orthorhombic LaPdPt4 (Cmmm, No. 65) by PET-OMat-S (machine-learned potential) -> GH 66.62 GPa, E_VRH 175.8 GPa, highest Γ-point phonon frequency of the simulation cell 234.5 cm^-1, ΔH_mix relative to LaPd5 (P6/mmm) and LaPt5 (P6/mmm) 6.100 meV/atom, VRH Poisson's ratio 0.320, vL (polycrystal) 4.094 km s⁻¹
hexagonal BaSrH3NO6 (P-6, No. 174) by PW91 -> volume 12.5 Å³ per atom
bct C (I4/mmm, No. 139), point defect V(C)^{0}, 32-atom supercell by DFT-LDA -> average outward breathing displacement of the defect's nearest neighbours 0.122 Å, largest atomic shift in the host crystal 0.164 Å
orthorhombic Ta2O5 (Cmmm, No. 65) by MACE-MPA-0 (machine-learned potential) -> volume 14.2 Å³ per atom [measured: Ta2O5 (Pmmm): volume = 12.73 Å³/atom (diffraction)]